DFT results

According to r2SCAN0, LaP3O9 (space group C2221) has a calculated minimum direct band gap of 8.71 eV, a density of 3.46 g/cm3 and a formation energy ΔE_cp relative to the most competing phases of -13 meV atom⁻¹. In the lab, LaP3O9 (amorphous) shows a density of 3.26 g/cm³ (melt-quenched glass).

According to HSE06, Sr4ZnRe2O12 (space group R-3m, #166) has a calculated minimum direct band gap of 3.31 eV.

At the r2SCAN+D4 level, BiXeF7 (space group P2_1/m, #11) shows a calculated minimum direct band gap of 3.09 eV.

According to HSE06, LaF3 (space group Pmmn) has a calculated minimum direct band gap of 9.19 eV, a density of 5.95 g/cm3 and a formation energy ΔE_cp relative to the most competing phases of 104 meV atom⁻¹. Experiment gives LaF3 (P-3c1) a band gap of 10.0 eV (approximate) and a density of 6 g/cm³.

At the r2SCAN+rVV10 level, CsTiCl3 (space group Imm2) shows a calculated minimum direct band gap of 0.40 eV.

At the HSE06 level, NaCaAs (space group F-43m, #216) shows a calculated minimum direct band gap of 2.34 eV and a density of 2.75 g/cm3.

According to r2SCAN+U, Mg3Ni2Al2O8 (space group C2/m, #12) has a calculated minimum direct band gap of 3.96 eV.

At the HSE06 level, IrSiS (space group Pc) shows a calculated minimum direct band gap of 1.82 eV.

At the HSE06 level, ZrSnS3 (space group Pnma, #62) shows a calculated minimum direct band gap of 1.52 eV and a calculated E_g^SOC of 1.52 eV. Experimentally, it has a band gap of 1.21 eV (powder, optical measurement) and a band gap of 1.16 eV (powder, optical measurement).

According to HSE06, Ga2GeSe (space group P-4m2) has a calculated minimum direct band gap of 0.83 eV.

At the r²SCAN level, Ce4ZrO10 (space group R-3m, #166) shows a calculated minimum direct band gap of 2.07 eV.

According to r²SCAN, FeCr4VS8 (space group P2/m, #10) has a calculated minimum direct band gap of 0.69 eV.